Computed values

Formula  Symmetry  Case  Functional  Remark  top zone-centre optical mode [1/cm]  measured
TeAsCl  P3m1  -  r2SCAN+D3(BJ)  without LO-TO splitting  247  -
LiZn2ScSe4  I-42m  at 0.5 GPa  PBEsol0  without LO-TO splitting  370  -
ZrTa2C  Cmmm  -1% biaxial strain in the (001) plane  optPBE-vdW  without LO-TO splitting  718  -
zircon-type ScVO4  I4_1/amd  at 6 GPa  DFT-LDA  without LO-TO splitting  978  ScVO4 (I41/amd) at ambient pressure: highest zone-centre phonon 914.2 cm⁻¹ (powder, Raman)
ordered In0.5Ga0.5Sb0.75As0.25  P3m1  +1.5% biaxial strain in the (0001) plane  PET-MAD-S 1.6 (machine-learned potential)  without LO-TO splitting  219  -
Ta2V  P4/nmm  -  PET-OMat-S (machine-learned potential)  without LO-TO splitting  204  -
VFePtPd  I-4m2  -  PET-OMat-S (machine-learned potential)  without LO-TO splitting  198  -
rock-salt InN  Fm-3m  -2.4% biaxial strain in the (110) plane, other dimensions held  HSE  without LO-TO splitting  365  InN (F-43m): highest zone-centre phonon 457 cm⁻¹ (film, Raman scattering)
MgZn2O3  I-4m2  -  GGA-PBEsol  without LO-TO splitting  579  -
ReMo3Se8  P-6m2  -  r2SCAN+D3(BJ)  without LO-TO splitting  354  -
Li2CdGeSe4  I-42m  -  PET-OMat-S (machine-learned potential)  without LO-TO splitting  272  -
LuNi4Al  F-43m  -  HSE  without LO-TO splitting  351  -
NaAlSe2  C2  -  MACE-MPA-0 (machine-learned potential)  without LO-TO splitting  411  -
Ag4Al  Immm  at 10 GPa  r²SCAN  without LO-TO splitting  254  -
Sr2MnO2Cl2  I4/mmm  +0.8% uniaxial strain along [001]  r²SCAN  without LO-TO splitting  495  -
ordered Sc0.375In0.375Ga0.25N  P2/m  -1.2% biaxial strain in the (010) plane  GGA-PBEsol  without LO-TO splitting  642  -
Zr2VFe3  R-3m  at 12 GPa  MACE-MPA-0 (machine-learned potential)  without LO-TO splitting  319  -
Ta2NbSnS8  Pmm2  on the lattice of Ta2NbVS8  r2SCAN+D3(BJ)  without LO-TO splitting  402  -
Sr4Ga6O12Te  I-43m  on the lattice of Sr4Al6O12Te  MACE-MPA-0 (machine-learned potential)  without LO-TO splitting  795  -
GaNbO4  F-43m  -  r²SCAN  without LO-TO splitting  1035  -
CoN  F-43m  at 9 GPa  MACE-MPA-0 (machine-learned potential)  without LO-TO splitting  310  -
half-Heusler HfPtGe  -  +2.4% uniaxial strain along [001]  optB88-vdW  without LO-TO splitting  181  -
Ba2HgO3  R-3m  -  GGA-PBEsol  without LO-TO splitting  651  -
ordered CdS0.6Se0.4  I-4m2  +2% uniaxial strain along [001], other dimensions held  HSE  without LO-TO splitting  279  -
AuInS2  R-3m  -  MACE-MPA-0 (machine-learned potential)  without LO-TO splitting  384  -
CsAuZnTe2  Cmme  -  HSE  without LO-TO splitting  191  -
Ba2MgInZn2Ga4  C222  -0.5% biaxial strain in the (001) plane  CHGNet 0.3.0 (machine-learned potential)  without LO-TO splitting  166  -
ordered W0.25Mo0.75S2  P-6m2  -  HSE06+D3(BJ)  without LO-TO splitting  505  -
BaGa2PbO6  R-3  -  MACE-MPA-0 (machine-learned potential)  without LO-TO splitting  516  -
RuRhNiAl3  P4mm  -  GGA-PBEsol  without LO-TO splitting  398  -
GaAlNP  P3m1  -  SOGGA11  without LO-TO splitting  705  -
Sc2MoB6  P6/mmm  -  PET-OMAD-S (machine-learned potential)  without LO-TO splitting  868  -